First-principles data

At the r2SCAN+U level, the cesium chromium fluoride CsCrF4 in P-62m, No. 189 shows a maximum on-site magnetic moment of 2.35 Bohr magnetons, a μ_0M of 0.00 T and an energy of the lowest non-ferromagnetic order relative to the ferromagnetic state of -17 meV per magnetic atom. According to r2SCAN+U, the sodium lutetium iron oxide Na2Lu2FeO5 in C2/m, No. 12 has a maximum on-site magnetic moment of 3.28 Bohr magnetons, a μ_0M of 0.00 T and an energy of the lowest non-ferromagnetic order relative to the ferromagnetic state of -58 meV per magnetic atom. At the r²SCAN level, the chromium fluoride CrF3 in Fd-3m, No. 227 shows a maximum on-site magnetic moment of 2.38 Bohr magnetons, a μ_0M of 0.00 T and an energy of the lowest non-ferromagnetic order relative to the ferromagnetic state of -11 meV per magnetic atom. In experiments on CrF3 (R-3c), the ordered moment is 3 μB (for Cr, 4.2 K). At the r²SCAN level, the lithium iron sulfide LiFeS2 in P3m1, No. 156 shows a maximum on-site magnetic moment of 3.47 Bohr magnetons, a μ_0M of 0.00 T and an energy of the lowest non-ferromagnetic order relative to the ferromagnetic state of -242 meV per magnetic atom. According to r²SCAN, intermetallic MnRhIr in P4/mmm, No. 123 has a maximum on-site magnetic moment of 3.59 Bohr magnetons, a μ_0M of 0.00 T, a Fermi-level spin polarization magnitude of 0.0 % and an energy of the lowest non-ferromagnetic order relative to the ferromagnetic state of -342 meV per magnetic atom. At the r²SCAN level, FeVSiO5 in C2/c, No. 15 shows a maximum on-site magnetic moment of 3.82 Bohr magnetons, a μ_0M of 0.39 T, a Fermi-level spin polarization magnitude of 100 % and an energy of the lowest non-ferromagnetic order relative to the ferromagnetic state of -190.4 meV per magnetic atom. At the r²SCAN level, the manganese iron antimonide Mn2FeSb2 in P3m1, No. 156 shows a maximum on-site magnetic moment of 3.94 Bohr magnetons, a μ_0M of 0.00 T, a Fermi-level spin polarization magnitude of 0.0 % and an energy of the lowest non-ferromagnetic order relative to the ferromagnetic state of -30 meV per magnetic atom. At the GGA-PBE level, quadruple perovskite LuCu3Fe4O12 shows a maximum on-site magnetic moment of 2.34 Bohr magnetons, a μ_0M of 0.63 T, a Fermi-level spin polarization magnitude of 39 % and an energy of the lowest non-ferromagnetic order relative to the ferromagnetic state of 33 meV per magnetic atom. At the r2SCAN+rVV10 level, Sr4OsO6Cl in P-1, No. 2 shows a maximum on-site magnetic moment of 1.39 Bohr magnetons, a μ_0M of 0.00 T and an energy of the lowest non-ferromagnetic order relative to the ferromagnetic state of -8 meV per magnetic atom. At the r²SCAN level, K4Cr3O6Br7 in P-1, No. 2 shows a maximum on-site magnetic moment of 2.37 Bohr magnetons, a μ_0M of 0.07 T and an energy of the lowest non-ferromagnetic order relative to the ferromagnetic state of 0.0 meV per magnetic atom. At the r²SCAN level, intermetallic Tm3In in Pm-3m, No. 221 (remark: 4f moments left out) shows a maximum on-site magnetic moment of 0.32 Bohr magnetons, a μ_0M of 0.15 T, a Fermi-level spin polarization magnitude of 48 % and an energy of the lowest non-ferromagnetic order relative to the ferromagnetic state of 7.9 meV per magnetic atom. At the GGA-PBE level, the thallium iron selenide TlFeSe2 in C2/m, No. 12 shows a maximum on-site magnetic moment of 2.71 Bohr magnetons, a μ_0M of 0.00 T and an energy of the lowest non-ferromagnetic order relative to the ferromagnetic state of -402 meV per magnetic atom. When it is measured, the ordered moment is 2.1 μB (for Fe, moment perpendicular to chain). According to GGA-PBE, the chromium titanium molybdenum oxide CrTi2MoO8 in Imm2, No. 44 has a maximum on-site magnetic moment of 2.20 Bohr magnetons, a μ_0M of 0.00 T and an energy of the lowest non-ferromagnetic order relative to the ferromagnetic state of -36.8 meV per magnetic atom. At the r2SCAN+U level, Ra2VSi2O7Br in P4bm, No. 100 shows a maximum on-site magnetic moment of 1.53 Bohr magnetons, a μ_0M of 0.00 T and an energy of the lowest non-ferromagnetic order relative to the ferromagnetic state of -3 meV per magnetic atom. At the GGA-PBE level, CrNb3N3 in Pm-3m shows a maximum on-site magnetic moment of 2.35 Bohr magnetons, a μ_0M of 0.41 T, a Fermi-level spin polarization magnitude of 21 % and an energy of the lowest non-ferromagnetic order relative to the ferromagnetic state of 84 meV per magnetic atom. At the r2SCAN+rVV10 level, FeCl2·2H2O in C2/m, No. 12 shows a maximum on-site magnetic moment of 3.38 Bohr magnetons, a μ_0M of 0.00 T and an energy of the lowest non-ferromagnetic order relative to the ferromagnetic state of -4 meV per magnetic atom. Measurements on FeCl2·2H2O (C2/m) find a saturation moment per atom of 0.4722 μB (in a saturating field, 4 K, static-field magnetization). According to GGA-PBE, La2Fe13Si4 in C2/m has a maximum on-site magnetic moment of 2.31 Bohr magnetons, a μ_0M of 1.15 T, a Fermi-level spin polarization magnitude of 25 % and an energy of the lowest non-ferromagnetic order relative to the ferromagnetic state of 56 meV per magnetic atom. According to r²SCAN, intermetallic Hf3Co4Cu2Al3 in P-3m1, No. 164 has a maximum on-site magnetic moment of 1.31 Bohr magnetons, a μ_0M of 0.27 T, a Fermi-level spin polarization magnitude of 48 % and an energy of the lowest non-ferromagnetic order relative to the ferromagnetic state of 6.7 meV per magnetic atom. At the GGA-PBE level, the potassium copper manganese sulfide KCuMn3S4 in Ima2, No. 46 shows a maximum on-site magnetic moment of 3.61 Bohr magnetons, a μ_0M of 0.00 T and an energy of the lowest non-ferromagnetic order relative to the ferromagnetic state of -606 meV per magnetic atom. At the GGA-PBE level, the barium iron nickel arsenide BaFeNiAs2 in I-4m2, No. 119 shows a maximum on-site magnetic moment of 2.10 Bohr magnetons, a μ_0M of 0.00 T, a Fermi-level spin polarization magnitude of 0.0 % and an energy of the lowest non-ferromagnetic order relative to the ferromagnetic state of -126 meV per magnetic atom. According to GGA-PBE, intermetallic Mn2Pt4HgGa in Cmmm, No. 65 has a maximum on-site magnetic moment of 3.78 Bohr magnetons, a μ_0M of 0.00 T, a Fermi-level spin polarization magnitude of 0.0 % and an energy of the lowest non-ferromagnetic order relative to the ferromagnetic state of -120 meV per magnetic atom. According to r²SCAN, FeCoSi in Pnma has a maximum on-site magnetic moment of 2.60 Bohr magnetons, a μ_0M of 1.20 T and a Fermi-level spin polarization magnitude of 45 %. At the r²SCAN level, the thorium chromium phosphide ThCrP in P4/nmm, No. 129 shows a maximum on-site magnetic moment of 3.16 Bohr magnetons, a μ_0M of 0.00 T, a Fermi-level spin polarization magnitude of 0.0 % and an energy of the lowest non-ferromagnetic order relative to the ferromagnetic state of -299 meV per magnetic atom. At the GGA-PBE level, the barium chromium chloride BaCrCl4 in I41md, No. 109 shows a maximum on-site magnetic moment of 3.36 Bohr magnetons, a μ_0M of 0.24 T and an energy of the lowest non-ferromagnetic order relative to the ferromagnetic state of 7 meV per magnetic atom.